Calculated properties

* cadmium sulfide (CdS) (P63mc): HSE06@PBE computed smallest direct gap 2.073 eV [experimental value: CdS (sphalerite, F-43m): band gap = 2.4 eV]
* cubic zirconia, 6 GPa: GW (G₀W₀@PBEsol) computed smallest direct gap 5.298 eV [experimental value: ZrO2 (monoclinic, P21/c) at ambient pressure: smallest direct gap = 5.3 eV (electron energy loss spectroscopy)]
* LaScB2O6 (R-3), +0.75% uniaxial strain along [11-20]: PBE0 computed smallest direct gap 7.455 eV
* CuPt-ordered InAlP2: DFT (r2SCAN) computed smallest direct gap 1.948 eV [experimental value: Al0.5In0.5P (alloy, F-43m): smallest direct gap = 2.69 eV (film, 5 K)]